Simulation summary

crystal & symmetry & system & functional & result & experiment \\
\hline
Ag3Sn2Si3P6 & I-43m & - & HSEsol & atomic volume 19.5 Å³/atom & volume = 19.60 Å³/atom (diffraction) \\
YSn2 & Cmcm & spin-orbit: if heavy & the bands' velocities (r2SCAN, with PBEsol's spin-orbit correction) & ħω_p (r²SCAN) 4.90 eV & - \\
Li3InSn2 & Cmcm & - & r2SCAN+rVV10 & net magnetic moment μ 0.00 Bohr magnetons per atom & - \\
Y4HfN3Cl4 & R-3m & - & r2SCAN+D4 & E_form -2.21 eV atom⁻¹ & - \\
Sr3Ta2O8 & I41/a & - & DFT (r2SCAN) & atomic volume 14.5 Å³/atom & - \\
La4O4(Se2)(SeO3) & P-1 & - & DFT (r2SCAN) & net magnetic moment μ 0.00 Bohr magnetons per atom & - \\
V4SiC2 & Cmcm & - & linear response in r2SCAN & dimensionless e-ph coupling constant 0.38 & - \\
delta-Ni2Si(210) surface & - & non-spin-polarized & DFT (r2SCAN) & work function φ 5.03 eV & Ni2Si (Pnma): work function = 4.94 eV \\
TlAlGeO4 & Pna21 & - & hybrid DFT (HSE06) & calculated band gap Eg 5.06 eV & - \\
Mg4Ta2WO12 & R-3 & temperature: 300 & DFT (r2SCAN) & κph ∥ c (300 K, BTE, r2SCAN) 6.79 W/(m·K) & - \\
Lu2Ta3N4 & P63/mmc & - & DFT (r2SCAN) & bulk modulus 266 GPa & - \\
Rb6Mn2ZrO2F10(001) surface & I4/mmm & same facet, different termination & r2SCAN+U+rVV10 & surface energy 0.27 J/m2 & - \\